Simulation summary

| Formula | Space group | System | Functional | Average volume per atom [Å3/atom] | measured |
|---|---|---|---|---|---|
| 2H-CSi | - | - | r2SCAN meta-GGA | 10.3 | volume = 10.34 Å³/atom (diffraction) |
| NbW | Pm-3m, cubic | - | r2SCAN meta-GGA | 16.8 | - |
| CrF6Rb2 | Fm-3m, cubic | +1% equibiaxial strain in (001) | MACE-MPA-0 (machine-learned potential) | 20.7 | unstrained CrF6Rb2 (Fm-3m): volume = 17.20 Å³/atom (diffraction) |
| hexagonal Pt2Si | - | +2.4% uniaxial strain parallel to [0001] | r2SCAN meta-GGA | 14.7 | unstrained Pt2Si (I4/mmm): volume = 15.49 Å³/atom (diffraction) |
| Au2AsPO8 | C2 | +1.5% biaxial strain in the (001) plane | DFT (PBE) | 16.2 | - |
| cubic BaTiO3 | Pm-3m | +1% uniaxial strain along [110] | vdW-DF-cx | 12.7 | unstrained BaTiO3 (Pm-3m): volume = 12.87 Å³/atom (diffraction) |
| NSTa2 | Amm2, orthorhombic | -1.2% uniaxial strain parallel to [010] | PET-OMAD-S (machine-learned potential) | 13.7 | - |
| InGa3O6 | Cm | at 6 GPa | GFN1-xTB (tight binding) | 11.7 | - |
| Ga4SSe3 | P3m1, trigonal | - | PBE+D3(BJ) | 23.7 | - |
| Sb8Se3Te | P3m1 | -3.6% biaxial strain in the (0001) plane | DFT (PBE) | 29.0 | - |
| As2GaI2Ta | Pm, monoclinic | pressure: 1 GPa | PET-MAD-S 1.6+D3(BJ) (machine-learned potential) | 25.9 | - |
| KLaHfTiO6 | F-43m | at 2 GPa | PET-OMAD-S (machine-learned potential) | 12.6 | - |
| IrTe2 | P-3m1, trigonal | -0.75% equibiaxial strain in (11-20) | PBE+D3(BJ) | 23.5 | unstrained IrTe2 (C2): volume = 23.77 Å³/atom (100 K, diffraction) |
| BaCaNb2O6 | P4/mmm | - | SevenNet-l3i5 (machine-learned potential) | 13.8 | - |
| Ca3Cl3P | Pm-3m, cubic | - | PET-MAD-S 1.6 (machine-learned potential) | 26.3 | volume = 26.22 Å³/atom (diffraction) |
| O9SnSr3Ti2 | P4/mmm, tetragonal | - | MACE-MPA-0 (machine-learned potential) | 12.8 | - |
| GeO6Si2 | C222, orthorhombic | -2% equibiaxial strain in (010) | rigid-ion Morse (force field) | 14.6 | - |
| Ga2NP | P3m1 | -1.5% biaxial strain in the (0001) plane | DFT (PBEsol) | 15.2 | - |
| Nb2NiO9Pb3 | Cm, monoclinic | - | PBE+U | 14.0 | - |
| CHf2N | R-3m, rhombohedral | - | DFT (PBEsol) | 11.8 | - |
| Na4TiP2O9 | Cmme | - | PET-OMAD-S (machine-learned potential) | 13.0 | - |
| SiGe | P63/mmc | - | optB88-vdW | 19.3 | - |
| perovskite KZnF3 | Pm-3m | - | PBE+D3 | 14.1 | volume = 13.29 Å³/atom (diffraction) |
| wurtzite CdS | - | starting from the wurtzite structure | Stillinger-Weber (force field) | 24.8 | volume = 25.12 Å³/atom (diffraction) |
| O6Pb2TiZr | I4mm, tetragonal | - | DFT (PBE) | 14.6 | - |
| AlO6Rb6Tl | Cm, monoclinic | - | DFT-LDA | 19.5 | - |
| Al2As5GaIn2 | R3m, rhombohedral | - | DFT (PBEsol) | 24.9 | - |
| Li4Hg2SiGeO8 | Pm | - | DFT (PBEsol) | 11.5 | - |
| MgSe3Zn2 | P3m1, trigonal | - | MACE-MPA-0 (machine-learned potential) | 24.9 | - |
| AlB3N2P2 | P3m1 | - | PET-OMat-S (machine-learned potential) | 10.1 | - |
| InTe | P63/mmc | -0.8% uniaxial strain along [11-20] | PBE+D3(BJ) | 35.3 | unstrained InTe (Fm-3m): volume = 29.22 Å³/atom (diffraction) |
| chalcopyrite As2CdSn | - | - | DFT (PBEsol) | 28.0 | - |